DFT results

* PbHgSSe (space group R3m): r2SCAN (remark: doubtful: it includes the strain energy of another functional's geometry) formation energy -0.35 eV per atom
* gamma-TiCu (space group P4/nmm): PBE volume 14.4 Å³ per atom; vs experimental value: volume 14.22 Å³/atom (diffraction)
* Pb₂FeTaO₆ (space group Fm3̄m), ε = +3% along [111], all other strain components zero: PBEsol (remark: not the ground state) largest spin moment on one atom 4.007 μB, uniaxial stress, positive in tension 7.785 GPa; vs experimental value: unstrained Pb2FeTaO6 (alloy, R3m): ordered moment 3.08 μB (for Fe, 10 K, neutron powder diffraction)
* ordered Ga₀.₈In₀.₂N (space group R3̄m): r2SCAN formation energy -0.08 eV per atom
* Sr₃ZrRuO₇ (space group I4mm), external pressure of 4 GPa: PBEsol (remark: doubtful: a missing or small moment may come from starting with too little spin, or none) magnetic moment 0.03 μB per atom
* TaNbVN₃ (space group P3m1), [0001] axis strained uniaxially by -1.5%: LDA lattice constant a 2.859 Å, lattice constant c 8.157 Å, density 10.55 g/cm³, mean distance to the nearest neighbour 2.123 Å, shortest distance from V to its first shell of neighbours 2.077 Å, longest distance from V to its first shell of neighbours 2.083 Å
* CuCoOSe (space group R3m), cell parameters taken from PdCoOSe: PBEsol (remark: doubtful: the gap is so narrow that the bands may be crossed or inverted) calculated smallest direct gap 0.285 eV
* ZrSi3C2Ge2 (space group Cm): PBEsol density of states within about 0.2 eV of the Fermi level 0.134 states/eV per atom